Simulation summary

Q: What does DFT (r2SCAN) give for the (114) facet of Ca₄Hg₃Bi (space group I4/mmm)?
A: The work function is 3.17 eV.

Q: What does r²SCAN+rVV10, with independent particles give for LaPdSb (space group P63/mmc)?
A: The film's extinction coefficient k at 193 nm is 1.95, the film's refractive index n at 193 nm is 1.60 and the thickness for an optical density of 3 at 193 nm is 55 nm.

Q: What does DFT (r2SCAN) give for the (101) facet of Ag₂GaAlTe₄ (space group I4̄)?
A: The surface energy is 0.30 J/m².

Q: What does HSE06+D3 give for Bi₂TeSe₂ (space group R3m)?
A: The net moment is 0.00 μB per atom.

Task: estimate the hybrid DFT (HSE06) result for CaBe₂Te₃ (space group Cc).
Answer: energy of formation -0.78 eV per atom

Task: estimate the DFT (r2SCAN) result for silver tellurite (space group P2₁/c).
Answer: shear modulus 8 GPa and Young's modulus 23 GPa

Q: What does DFT (r2SCAN) give for LaNi₂Al₅ (space group Immm)?
A: The shear modulus is 67 GPa and the Young's modulus is 165 GPa.

Q: What does MPB, on r²SCAN with the gap of HSE06 give for SrMg₂As₂ (space group P3̄m1)?
A: The least pitch of two waveguides at 1550 nm is 1353 nm.

Q: What does r²SCAN+rVV10 give for MnCo (space group Pm3̄m)?
A: The bulk modulus is 214 GPa.

Task: estimate the DFT (r2SCAN) result for the (102) facet of stannite-type copper zinc germanium sulfide.
Answer: surface energy 0.57 J/m²

Task: estimate the an optimally tuned hybrid (PBE-based, with a spin-orbit correction) result for ZrSnO₄ (space group Cmmm).
Answer: computed excess of the least direct gap over the band gap, by the optimally tuned hybrid 0.00 eV

Task: estimate the DFT (r2SCAN) result for the (023) surface of Ba2CdAs2 (space group Cmc21) (remark: may be polar).
Answer: surface energy 0.61 J/m²

Q: What does r²SCAN+rVV10 give for GaBr (space group Cmcm)?
A: The computed band gap is 1.35 eV.

Task: estimate the the RPA on the bulk modulus (on r²SCAN's orbitals) result for copper disulfide (space group Pa3̄).
Answer: bulk modulus by the RPA 85 GPa
Measurements on it find a bulk modulus of 98.8 GPa (powder, X-ray diffraction to 7 GPa).

Task: estimate the DFT (r2SCAN) result for Rh₇B₃ (space group P6₃mc).
Answer: volume 11.6 Å³ per atom

Q: What does AMSET without the carriers' screening of phonons (r²SCAN's bands fitted to HSE06's, with spin-orbit coupling) give for potassium uranate (space group I4/mmm)?
A: The share of polar phonons in the pure crystal's scattering of electrons at 900 K is 99 %, the ratio of the best axis's peak power factor with electrons at 900 K by AMSET to the worst axis's at that doping is 1000, the peak power factor with electrons at 900 K by AMSET along the best axis is 1.8 μW/(cm K²), the conductivity with 10¹⁹ electrons per cm³ at 900 K by AMSET is 1 S/cm and the mobility with 10¹⁹ electrons per cm³ at 900 K by AMSET is 0.0 cm²/(V s).

Q: What does DFT (PBEsol) give for Ti₂ZnIn (space group P4/mmm)?
A: The net moment is 0.00 μB per atom.

Task: estimate the DFT (r2SCAN) result for Ti₅Tl (space group Cmmm).
Answer: volume 18.1 Å³ per atom

Q: What does the Boltzmann equation for a metal (on r²SCAN's electron-phonon coupling, with PBEsol's spin-orbit correction) give for TaGeSi (space group P3₂12)?
A: The mean free path of electrons at 300 K in r2SCAN, with any correction for spin-orbit coupling is 5.5 nm, the phonon-limited resistivity at 300 K in r2SCAN, with any correction for spin-orbit coupling is 46.29 μΩ cm, the resistivity at 300 K of a square wire 8 nm wide in r2SCAN, with any correction for spin-orbit coupling is 49.8 μΩ cm, the Drude lifetime of the electrons at 300 K in r2SCAN, with any correction for spin-orbit coupling is 8.1 fs, the ratio of the highest to the lowest resistivity by direction is 1.42 and the phonon-limited resistivity at 300 K along the best direction is 37.22 μΩ cm.

Q: What does DFT (r2SCAN) give for the (010) surface of La2NiRhO6 (space group P21/c) (remark: may be polar)?
A: The surface energy is 1.41 J/m².

Q: What does r²SCAN+rVV10 give for AgZn₂InS₄ (space group I4̄)?
A: The computed band gap is 1.43 eV.
Measurements on Ag0.5In0.5ZnS2 (alloy) find an optical gap of 1.95 eV (solid solution of ZnS and AgInS2).

Task: estimate the ensemble Monte Carlo (on r²SCAN's valleys corrected by HSE06, with an input set by hand) result for Cu2Al2TeS3 (space group C2) (bands: hse06, direction: fastest, kelvin: 300, field: 100, length: 50, height: 0.1) (remark: with an input chosen by hand).
Answer: electron mobility along the field by Monte Carlo 600 cm²/(V s)

Task: estimate the DFT (r2SCAN) result for the (211) facet of cubic barium zirconate (space group Pm3̄m).
Answer: surface energy 1.42 J/m²

Q: What does DFT (r2SCAN) give for YPb2 (space group Cmcm)?
A: The net moment is 0.00 μB per atom.